[DFT-r2SCAN] NbO4Y in I-4m2 (remark: doubtful): electron effective mass m* = 0.49 m₀
[SevenNet-l3i5 (machine-learned potential)] HfO3Zn in Cm (remark: without LO-TO splitting): highest-frequency Γ mode without LO–TO splitting = 734 1/cm
[PBE+D3] ordered Mg0.2Hg0.2Zn0.6Te in R3m: ΔHf = -0.4 eV per atom
[DFT-PBEsol] Co3RuSi4 in R3, (0001) in-plane biaxial strain of +2%, no out-of-plane cell relaxation: electronic density of states near the Fermi level (within about 0.2 eV) = 0.614 states/eV per atom, degree of spin polarisation around EF = -49.87 %, maximum site-projected spin moment = 0.290 μ_B
[DFT-r2SCAN] NiPd in R-3m, (0001) in-plane biaxial strain of +2%, no out-of-plane cell relaxation: theoretical bandgap energy = 0.0 eV
[r2SCAN+D3(BJ)] ordered WS0.5Se1.5 in Pmn2_1, shear strain of +3.6% between the [100] and [010] directions: mean NN distance = 2.487 Å, shortest bond length from S to its first coordination sphere = 2.410 Å, maximum first-shell S–neighbour separation r_max = 2.415 Å
[HSE06@PBE] AlO3Y in R32, -3% [0001] uniaxial strain, lateral dimensions fixed: theoretical minimum direct energy gap = 6.005 eV
[DFT-PBE] BeCdP4Si2 in I-4: V/N = 19 Å³/atom
[PW91] CNNbTa in P3m1, uniaxial strain ∥ [0001]: -2.4%: electronic density of states near the Fermi level (within about 0.2 eV) = 0.488 states/eV per atom, average Fermi velocity = 3.857 10⁵ m/s
[r2SCAN+rVV10] AsB2N in P-6m2, keeping the B2NP lattice: mean NN distance = 1.680 Å, mean distance between the arsenic site and the 3 closest atoms = 1.680 Å
[DFT-PBE] O8Si3Zr in Fmm2, +3% biaxial strain parallel to (100): theoretical bandgap energy = 4.4 eV
[DFT-r2SCAN] Na2CrFeO4 in Imma: total magnetic moment per atom = 0.0 μB/atom
[EAM (force field)] MoTaW2 in P2/m, uniaxial strain ∥ [010]: -1%: V/N = 16 Å³/atom
[DFT-r2SCAN] LuO7Si2Y in C2/m, -1% biaxial strain parallel to (100): theoretical minimum direct energy gap = 5.442 eV
[DFT-PBEsol] R-Nb2O5 in C2/m, -1% uniaxial strain along [100]: electron effective mass m* = 0.62 m₀; vs experiment: unstrained Nb2O5 (phase not stated): electron mass 3 m_e (density-of-states)
[r2SCAN+rVV10] Cl4CrFe in Cm, +2.4% biaxial strain parallel to (001): total magnetic moment per atom = 1.3 μB/atom
[DFT-PBE] Nb3Si in I-4, -2.25% biaxial strain parallel to (001): V/N = 17 Å³/atom; vs experiment: unstrained Nb3Si (Pm-3m): volume 18.79 Å³/atom (diffraction)
[DFT-PBE] ordered ZnGe0.5Si0.5N2 in P2_1: V/N = 11 Å³/atom
[SevenNet-l3i5 (machine-learned potential)] Mn2OS in P21/m (remark: doubtful: it relaxed to a cell whose proportions differ from the given one's by over 8%): isotropic shear modulus μ (Hill approximation) = 27.21 GPa, modulus of elasticity (Hill average) = 70.61 GPa
[rigid-ion Morse (force field)] ordered Zr0.5Ti0.5O2 in Pmn2_1, +1% biaxial strain parallel to (001): energy relative to the unstrained structure = 1.434 meV atom⁻¹, mean biaxial stress (tension positive) = 1.182 GPa
[WC] Na6OS5 in P3, uniaxial strain ∥ [1-100]: +1%: theoretical minimum direct energy gap = 1.102 eV
[PET-MAD-S 1.6 (machine-learned potential)] ordered PbSn4Se2.5Te2.5 in Cm, -0.8% biaxial strain parallel to (001): V/N = 31 Å³/atom
[DFT-PBEsol] CuMoTi in F-43m, keeping the TiMoAl lattice: electronic density of states near the Fermi level (within about 0.2 eV) = 1.117 states/eV per atom, average Fermi velocity = 1.778 10⁵ m/s, degree of spin polarisation around EF = -30.65 %, maximum site-projected spin moment = 1.265 μ_B
[DFT-r2SCAN] MoTe2, sheet, uniaxially strained in-plane by +4.5%, normal to a shortest lattice vector: ionization potential (IP) = 5.1 eV